27R-SiC (R3m, rhombohedral), +1% strain applied along the [1-100] axis / EDIP (force field) / energy relative to the unstrained cell 1.224 meV/atom / uniaxial stress, positive in tension 3.772 GPa
cubic PdHg3Mn4 (Im-3m, cubic) / MACE-MPA-0 (machine-learned potential) / bulk modulus 97 GPa
tetragonal MnBaSb2 (I4/mmm, tetragonal) / DFT (PBEsol) / formation energy -0.53 eV per atom
monoclinic AlV2Sr3O9 (Cm, monoclinic) / r2SCAN meta-GGA / largest spin moment on one atom 0.850 μB
orthorhombic NiRb2Te2 (Immm, orthorhombic) / DFT-LDA / calculated smallest direct gap 0.613 eV
rhombohedral PtFe (R-3m, rhombohedral) / SevenNet-l3i5 (machine-learned potential) / volume 14.3 Å³ per atom; vs experiment: PtFe (P4/mmm): volume = 13.70 Å³/atom (diffraction)
TaO2F (P42/mmc), at 6 GPa / mBJ / calculated smallest direct gap 3.994 eV; vs experiment: TaO2F (Pm-3m) at ambient pressure: optical gap = 4.1 eV (powder, diffuse reflectance)
monoclinic AlLuLa2O6 (C2/m, monoclinic), -3.6% strain applied along the [010] axis / r2SCAN meta-GGA / longest distance from O to its first shell of neighbours 2.401 Å / mean transverse strain 1.047 %